Calculated properties

- TiNiAl2 (I4/mmm), +4.5% uniaxial strain along [001], other dimensions held: MACE-MPA-0 (machine-learned potential) (remark: without LO-TO splitting) highest-frequency Γ mode without LO–TO splitting 300 1/cm
- In5GaN5Sb (P3m1): PET-MAD-S 1.6 (machine-learned potential) (remark: without LO-TO splitting) highest-frequency Γ mode without LO–TO splitting 664 1/cm
- RbLiTe2 (P63/mmc): MACE-MPA-0 (machine-learned potential) (remark: without LO-TO splitting) highest-frequency Γ mode without LO–TO splitting 199 1/cm
- CdZnSn2O6 (R3): MACE-MPA-0 (machine-learned potential) (remark: without LO-TO splitting) highest-frequency Γ mode without LO–TO splitting 585 1/cm
- rock salt hafnium nitride: PBEsol (remark: without LO-TO splitting) highest-frequency Γ mode without LO–TO splitting 511 1/cm
- WNb2ReS8 (P-6m2): GFN1-xTB (tight binding) (remark: without LO-TO splitting) highest-frequency Γ mode without LO–TO splitting 429 1/cm
- molybdenum diselenide, sheet: PBE (remark: without LO-TO splitting) highest-frequency Γ mode without LO–TO splitting 335 1/cm
- ordered In0.5Ga0.5Te (P4/mmm): RPBE (remark: without LO-TO splitting) highest-frequency Γ mode without LO–TO splitting 121 1/cm
- WTe2, sheet: CHGNet 0.3.0 (machine-learned potential) (remark: without LO-TO splitting) highest-frequency Γ mode without LO–TO splitting 184 1/cm
- Pb5SnS4Se2 (P1): PET-OMat-S (machine-learned potential) (remark: without LO-TO splitting) highest-frequency Γ mode without LO–TO splitting 211 1/cm
- WRu (P4/mmm): RPBE (remark: without LO-TO splitting) highest-frequency Γ mode without LO–TO splitting 204 1/cm
- yttrium orthoaluminate (R-3c), +0.5% biaxial strain in the (0001) plane: PBEsol (remark: without LO-TO splitting) highest-frequency Γ mode without LO–TO splitting 754 1/cm
- zirconium disulfide, sheet, -1.5% uniaxial strain along a shortest lattice vector: WC (remark: without LO-TO splitting) highest-frequency Γ mode without LO–TO splitting 349 1/cm
- SiGe2C (P-6m2): PET-OMAD-S (machine-learned potential) (remark: without LO-TO splitting) highest-frequency Γ mode without LO–TO splitting 818 1/cm
- zinc-blende GaN (F-43m), at 3 GPa: PBE (remark: without LO-TO splitting) highest-frequency Γ mode without LO–TO splitting 526 1/cm; vs measured: GaN (F-43m) at ambient pressure: highest zone-centre phonon 552 cm⁻¹
- matlockite-type calcium hydride bromide, +2% biaxial strain in the (001) plane: PBE+D3 (remark: without LO-TO splitting) highest-frequency Γ mode without LO–TO splitting 989 1/cm